4H-CdI2 by HSE → computed lowest direct bandgap 3.194 eV [measured: smallest direct gap 3.8 eV (at an unstated temperature, by optical reflectivity, on a single crystal)]
lead cadmium zinc selenide PbCd2ZnSe4 (No. 156), at 1.5 GPa by HSE06@PBE → computed lowest direct bandgap 1.754 eV
InPS4 (No. 82) by GW (G0W0@PBE) → computed lowest direct bandgap 3.775 eV [measured: band gap 3.44 eV]
ordered Ge0.5Si0.5O2 (No. 65), under uniaxial strain of +1% in the [010] direction by GGA-PBEsol → computed lowest direct bandgap 2.948 eV
paraelectric LiTaO3 by GGA-PBE → computed lowest direct bandgap 3.327 eV [measured: LiTaO3 (R3c): smallest direct gap 4.9 eV (298 K)]
ZnIn6SiN8 (No. 6) by WC (remark: doubtful: the gap is so narrow that the bands may be crossed or inverted) → computed lowest direct bandgap 0.034 eV
kesterite Cu2ZnSnS4 by r²SCAN+SOC → computed lowest direct bandgap 0.305 eV
lanthanum yttrium aluminum oxide LaYAl2O6 (No. 123), at 20 GPa by GGA-PBE → computed lowest direct bandgap 3.635 eV
TlAlH4 (I4/mcm), +4.5% biaxial strain in the (001) plane, other dimensions held by HSE → computed lowest direct bandgap 1.005 eV
Ga4GeSe8 (No. 12) by HSE06@PBE → computed lowest direct bandgap 0.781 eV
Zn2NBr, two-dimensional crystal, both in-plane lattice constants changed by +2% by HSE06@PBE → computed lowest direct bandgap 1.766 eV
Ge4Te3Se, sheet by HSEsol → computed lowest direct bandgap 1.301 eV
ordered W0.25Mo0.75S2 (No. 8), under uniaxial strain of +1% in the [001] direction by HSE03 → computed lowest direct bandgap 1.878 eV
SnPtS2Se2, sheet, -1.2% biaxial strain in its plane by HSEsol → computed lowest direct bandgap 2.057 eV
Cd3Hg3SSe5 (No. 156) by HSEsol → computed lowest direct bandgap 0.340 eV
rock-salt SrTe (No. 225), under uniaxial strain of +2.4% in the [001] direction by DFT-LDA → computed lowest direct bandgap 2.166 eV [measured: unstrained SrTe (Fm-3m): smallest direct gap 3.6 eV (optical spectroscopy)]
BaCdF2Cl2 (R-3m), on the lattice of BaHgF2Cl2 by PBE+D3(BJ) → computed lowest direct bandgap 2.967 eV
KBiHf2O6 (Pmm2) by BLYP → computed lowest direct bandgap 3.095 eV
GeSi2 (No. 119) by GGA-PBEsol → computed lowest direct bandgap 0.497 eV
sodium niobium sulfide NaNbS2 (No. 194), under biaxial strain of -1.5% in the (0001) plane by GW (G0W0@PBE) → computed lowest direct bandgap 1.814 eV
InAlN2 (P3m1) by GW (G0W0@PBE) → computed lowest direct bandgap 1.793 eV [measured: Al0.5In0.5N (alloy, wurtzite, P63mc): optical gap 2.56 eV (film, sputtered on sapphire, degenerate n-type 10^20-10^21 cm-3, Burstein-Moss shifted)]
HfGeO4 (No. 65), (001)-plane biaxial strain: +3%, cell clamped out of plane by HSE06@PBE → computed lowest direct bandgap 3.283 eV
scandium gallium aluminum oxide ScGa2AlO6 (No. 146), strained +2.4% in shear between [11-20] and [1-100] by revPBE → computed lowest direct bandgap 3.943 eV
wurtzite Si0.5Ge0.5, +2.4% [11-20] uniaxial strain, lateral dimensions fixed by GFN1-xTB (tight binding) → computed lowest direct bandgap 0.773 eV